| formula | space group | case | observed | method | remark | result |
|---|---|---|---|---|---|---|
| MgBe2Te3 | Cc | - | - | hybrid DFT (HSE06) | - | calculated widest gap near the Fermi level 2.751 eV; calculated gap between filled and empty levels 2.751 eV |
| CdI2-type SiS2 | - | - | - | HSE06+D3(BJ) | - | calculated widest gap near the Fermi level 2.234 eV; calculated gap between filled and empty levels 2.234 eV |
| ZrHfSSe3 | P-3m1, no. 164 | Sc_{Hf} center, 1 out of 8 | - | r2SCAN+D3(BJ) | - | calculated widest gap near the Fermi level 0.394 eV; calculated gap between filled and empty levels 0.000 eV |
| TiNiO3 | R3c, no. 161 | Sb_{Ni} center, 1 out of 8 | - | hybrid DFT (HSE06) | not the ground state | calculated widest gap near the Fermi level 2.163 eV; calculated gap between filled and empty levels 0.000 eV; net spin moment of the cell 13 μB; largest spin moment on one atom 1.733 μB |
| RbCu2VS4 | Ama2 | - | band gap = 1.45 eV (optical measurement) | DD-PBE0 | - | calculated widest gap near the Fermi level 2.522 eV; calculated gap between filled and empty levels 2.522 eV |
| RbAuI4O12 | C2 | - | band gap = 2.5 eV | HISS | - | calculated widest gap near the Fermi level 4.361 eV; calculated gap between filled and empty levels 4.361 eV |
| TaBiBa2O6 | R-3, no. 148 | vanadium at the bismuth position, 1 out of 4 | TaBiBa2O6 (R-3): band gap = 3.2 eV (film, 40 nm, optical absorption) | r2SCAN+rVV10 | - | calculated widest gap near the Fermi level 0.863 eV; calculated gap between filled and empty levels 0.794 eV |
| Ga3AlNP3 | Pmm2 | Si substituting for Ga (site 3 of 3), 1 in 12 | - | DFT (r2SCAN) | - | calculated widest gap near the Fermi level 1.126 eV; calculated gap between filled and empty levels 0.000 eV |